Compound, Symmetry, Case, Method, Remark, Result, measured
tetragonal CuNpPO, P4/nmm, uniaxial strain ∥ [001]: +0.8%, PBEsol, -, lattice parameter a 3.702 Å; lattice constant c 8.129 Å; crystal density 10.36 g/cm³; average nearest-neighbor distance ⟨d_NN⟩ 2.307 Å; minimum distance from O to its nearest neighbors 2.268 Å; distance from O to its farthest first-shell neighbor 2.268 Å, "unstrained CuNpPO (P4/nmm): a = 3.773, c = 8.189 Å (100 K, diffraction)"
C6H10S2, P21/c, +0.75% biaxial strain in the (001) plane, r2SCAN+rVV10, doubtful, effective mass of electrons 0.83 m_e, -
tetragonal intermetallic ZrFeGa5, P4/mmm, -, PBEsol, -, atomic volume 15.7 Å³/atom, -
rhombohedral intermetallic Pt2PdNi4, R3m, FM state, BEEF-vdW, -, net magnetic moment μ 0.50 μ_B/atom, -
Ta2W4Mo, R-3m, -, EAM (force field), -, C44 114.7 GPa; Poisson's ratio from the Hill-averaged bulk and shear moduli 0.299; polycrystalline P-wave velocity 4.933 km s⁻¹; transverse elastic wave velocity in the polycrystal 2.644 km s⁻¹; Debye temperature (elastic) 346.2 K, -
Sc2Y2GaN5, R-3m, on the lattice of Sc2In2GaN5, r2SCAN, -, incompressibility 252 GPa, -
trigonal intermetallic Pt3Ir2Co5, P3m1, -, PET-OMat-S (machine-learned potential), without LO-TO splitting, highest-frequency Γ mode without LO–TO splitting 281 cm^-1, -
PdAgCuO4, Imma, -1% biaxial strain in the (001) plane, PBEsol, -, atomic volume 11.6 Å³/atom, -
C4H10, P21/c, at 2 GPa, HISS, -, calculated minimum direct band gap 9.689 eV, -
orthorhombic lead sulfide, Cmcm, under 2 GPa pressure, r2SCAN+rVV10, -, distance from Pb to its farthest first-shell neighbor 2.946 Å; relative volume change -4.372 %, -
monoclinic intermetallic Co2Ru4Ni6Cu3, C2/m, uniaxial strain ∥ [010]: -2.25%, PET-OMat-S (machine-learned potential), -, atomic volume 11.7 Å³/atom, -
NaHSe, Ama2, -, N12, doubtful: it includes the strain energy of another functional's geometry, energy per atom referenced to the P4/nmm structure -23.60 meV/atom, -
triclinic ordered CuIn0.5Al0.5SSe, P1, under 6 GPa pressure, HSE06, -, distance from Al to its farthest first-shell neighbor 2.352 Å; relative volume change -7.681 %, -
orthorhombic ordered In0.25Al0.75P, Amm2, (100) in-plane biaxial strain of +2%, PBEsol, -, atomic volume 22.2 Å³/atom, -
rhombohedral AuKC2N2, R-3m, -, r2SCAN, doubtful: it relaxed to a cell whose proportions differ from the given one's by over 8%, ΔH_f -0.18 eV atom⁻¹, -
rhombohedral GeBr3, R-3, -, LDA, doubtful, effective mass of electrons 1.23 m_e, -
Mg3ZnCd2S4Se2, P1, -, r2SCAN, -, m_h* (harmonic average over directions) 0.589 m_e, -
Sc6P2SbAs3, Cm, -, PET-OMat-S (machine-learned potential), -, min. optical phonon freq. at Γ (imag. as negative) 99.78 cm^-1, -
triclinic C17H10N5O8S4, P-1, -, optB88-vdW, -, calculated band gap 0.75 eV, -
tetragonal intermetallic ZrTl2Ga, I4/mmm, -, HISS+SOC, -, atomic volume 21.3 Å³/atom, -
tetragonal intermetallic Co3Cu2Pd2Ni, P-4m2, -, PBEsol, -, ΔH_f 0.10 eV atom⁻¹, -
hexagonal intermetallic Co5Cu, P-6m2, -, PET-OMat-S (machine-learned potential), -, ΔH_f 0.04 eV atom⁻¹, -
trigonal Ba3OS2, P-3m1, "ordered, space group P3m1, 17% unlike pairs", SevenNet-l3i5 (machine-learned potential), -, atomic volume 29.2 Å³/atom, -
TiMo4Ge3, I4/mmm, on the lattice of TiRu4Ge3, PBEsol, -, incompressibility 301 GPa, -